First-principles data

* cubic NiAl intermetallic in Pm-3m, (100) facet, outer planes as cut: Al/Ni/Al/Ni at depths of 0.0/1.4/2.9/4.3 Å: RPBE//rev-vdW-DF2 (remark: not checked against measurements) work function φ 3.90 eV [lab value: NiAl (CsCl structure (B2), Pm-3m): work function 4.81 eV ((110) face, photoemission low-energy cutoff)]
* Cu(111) with Sb in a quarter of its top layer: RPBE (remark: the added element's arrangement is assumed) work function φ 4.20 eV